compound  symmetry  case  theory  remark  computed bandgap energy [eV]  measured
TiCrH₄  No. 166  no spin  r2SCAN  -  0.00  -
NaSrGdCl₆  No. 143  -  r²SCAN+rVV10  -  3.42  -
Ba2NdFeO5  P21/c  -  r²SCAN+U  4f levels left out  3.30  -
NaSbSe₂  No. 9  -  HSE06  -  1.19  NaSbSe2 (Fm-3m): band gap = 1.3 eV (298 K, approximate)
lithium nickel oxide (LiNiO₂)  No. 15  -  HSE06  -  1.89  LiNiO2 (R-3m): band gap = 0.4 eV (powder)
Ca₂ZrTeO₆  No. 4  -  HSE06  -  4.12  -
sodium sulfate (Na₂SO₄)  No. 227  -  HSE06  -  6.68  -
KSrBi  No. 129  -  r²SCAN+rVV10  -  1.12  -